Computed values

wurtzite AlSb [P63mc] | DFT-PBEsol | v_t (polycrystal) 2.588 km/s | Debye characteristic temperature from elastic data 278.8 K [experimental value: AlSb (F-43m): transverse speed of sound 2.84 km/s, Debye temperature 292 K (referred to 0 K)]
zinc-blende CdS | DFT-PBEsol | v_t (polycrystal) 1.905 km/s | Debye characteristic temperature from elastic data 219.6 K [experimental value: CdS (P63mc): transverse speed of sound 1.79 km/s; CdS (wurtzite, P63mc): Debye temperature 215 K (calorimetric, low-temperature limit)]
AlB2P2Sb [P3m1, trigonal] | DFT-PBE | v_t (polycrystal) 4.417 km/s | Debye characteristic temperature from elastic data 564.8 K
Cu | DFT-PBEsol | v_t (polycrystal) 2.512 km/s | Debye characteristic temperature from elastic data 373.7 K [experimental value: transverse speed of sound 2.325 km/s (polycrystal, 295 K), Debye temperature 345 K (approximate)]